Calculated properties

intermetallic Ni5Ga3Sn2 (Cmcm) / r2SCAN / magnetic moment 0.00 μB/atom
CdGeP2 (Pna2_1), start: r²SCAN / GW (G₀W₀@r2SCAN) / computed band gap 1.86 eV [observed: CdGeP2 (I-42d): band gap 1.72 eV]
cesium silver hydride CsAgH2 (C2/c) / r2SCAN / magnetic moment 0.00 μB/atom
MgHgSiS4 (I-4) / r2SCAN+rVV10 / volume 22.2 Å³/atom